Simulation summary

fluorite TbO2 (Fm-3m), 4f electrons in the valence by HSEsol → calculated minimum direct energy gap 2.83 eV; vs experimental value: optical gap 2.0 eV (for charge transfer from O 2p to Tb 4f, at an unstated temperature, by diffuse reflectance)
cubic barium strontium titanium oxide BaSrTi2O6 (Fm-3m) by PBEsol → mean atomic volume 12.2 Å³/atom
Pb2NbO2(SeO3)2Cl (P21) by RPBE (remark: it relaxed far from the starting structure) → calculated minimum direct energy gap 2.56 eV
orthorhombic intermetallic CaBi2 (Cmcm) by optB86b-vdW → longitudinal sound speed cl 2.88 km/s, shear wave velocity 1.56 km/s, characteristic Debye temperature Θ 164 K; vs experimental value: Debye temperature 157 K (orthorhombic ZrSi2 type, single crystal, calorimetric, low-temperature specific heat in 500 Oe)
Ti3SiC2 (P63/mmc) by r²SCAN+D4 → mean atomic volume 11.9 Å³/atom; vs experimental value: volume 11.89 Å³/atom (diffraction)
cubic lithium hydride LiH (Fm-3m) by rev-vdW-DF2 (remark: without LO-TO splitting) → maximum zone-center phonon frequency (no LO-TO splitting) 581 1/cm; vs experimental value: highest zone-centre phonon 590.4 cm⁻¹ (zone-centre TO phonon)
orthorhombic AgVO2(IO3)2 (Pccn) by revPBE (remark: it relaxed far from the starting structure) → mean atomic volume 18.2 Å³/atom
perovskite BaZrS3 by PBEsol → mean atomic volume 24.3 Å³/atom
orthorhombic Ca2Ge by PBE → unit cell dimension a 7.671 angstrom, b lattice parameter 4.856 angstrom, c-axis lattice parameter 9.084 angstrom; vs experimental value: a = 7.734, b = 4.834, c = 9.069 Å (diffraction, on the paper's own axes)
cubic intermetallic YRh2 (Fd-3m) by LAK → unit cell dimension a 7.624 angstrom; vs experimental value: a = 7.488 Å (diffraction)
wurtzite ZnS (P63mc) by r2SCAN → cohesive energy (Ec) 3.18 eV per atom; vs experimental value: ZnS (phase not stated): cohesive energy 3.16 eV per atom
willemite-type Zn2GeO4 by PBE+D3 → E_f -1.56 eV per atom
cubic cerium osmium phosphide CeOs4P12 (Im-3) by vdW-DF2 → mean atomic volume 17.2 Å³/atom
CaFe4Sb12 skutterudite by BLYP (remark: in its own antiferromagnetic order) → net magnetization 0.00 μB/atom
rhombohedral calcium nitride Ca2N (R-3m) by BLYP → second-order elastic constant C33 50.3 GPa, second-order elastic constant C44 2.7 GPa, second-order elastic constant C66 35.1 GPa
tetragonal intermetallic HoAu2 (I4/mmm) by revPBE → E_f -0.88 eV per atom
inverse spinel MgIn2S4 (Imma) by r2SCAN (remark: in the model cell's axes, which needn't be the real crystal's) → second-order elastic constant C11 129 GPa, second-order elastic constant C12 37.0 GPa, second-order elastic constant C13 64.2 GPa, second-order elastic constant C33 96.4 GPa, second-order elastic constant C44 42.1 GPa, second-order elastic constant C66 16.1 GPa
B11 ZrAg by vdW-DF3-opt2 → E_f -0.15 eV per atom
filled skutterudite PrFe4P12 by revPBE+D3 → bulk modulus 179 GPa
cubic intermetallic Ni2MnGa (Fm-3m) by vdW-DF3-opt2 → local spin moment on Ni 0.36 μB, local spin moment on Mn 3.25 μB; vs experimental value: ordered moment 0.24 μB (L2_1, for Ni, extrapolated to 0 K by fit, polarised neutron scattering), ordered moment 3.86 μB (L2_1, for Mn)
rhombohedral NdAlO3 by RPBE → mean atomic volume 11.2 Å³/atom; vs experimental value: volume 10.69 Å³/atom (diffraction)
monoclinic Rb3Ta2AsS11 (Cc) by r²SCAN0 → mean atomic volume 27.0 Å³/atom; vs experimental value: volume 25.67 Å³/atom (100 K, diffraction)
orthorhombic Ba5In4Te4S7 (Imm2) by HSE06 → E_f -1.49 eV per atom
C15 LaRh2 (Fd-3m) by vdW-DF2 → mean atomic volume 20.9 Å³/atom; vs experimental value: volume 18.49 Å³/atom (diffraction)